Computed values

In experiments on Pd2In3 (P-3m1), the formation enthalpy is -276.1 kJ/mol (powder, 320 K, tin solution calorimetry). At the GGA-PBEsol level, Pd2In3 (space group P63/mmc) shows a formation energy from the elements of -0.36 eV atom⁻¹.
At the MS2 level, Ca₂TaCo₄Si₃ (space group P-4m2) (remark: doubtful: it includes the strain energy of another functional's geometry) shows a formation energy from the elements of -0.31 eV atom⁻¹.